We ran PBE on orthorhombic ordered LaW0.5Mo0.5N3 (Pmm2, orthorhombic) (uniaxial strain ∥ [010]: +1.2%) and found that its calculated bandgap energy is 0.00 eV.

We ran HSE06 on orthorhombic ordered Ba0.5Sr0.5Zr0.5Ti0.5O3 (Pmm2, orthorhombic) (uniaxial strain ∥ [001]: -0.75%) and found that its calculated bandgap energy is 3.93 eV.

When A-La2O3 (+1.5% [1-100] uniaxial strain, lateral dimensions fixed) is calculated with HSE06@PBE, the calculated bandgap energy is 5.63 eV. In the lab, unstrained La2O3 (P-3m1) shows a band gap of 5.4 eV (single crystal, optical absorption edge).

We ran PBE on rhombohedral CrFe3O6 (chromium iron oxide) (R3, rhombohedral) and found that its calculated bandgap energy is 0.35 eV.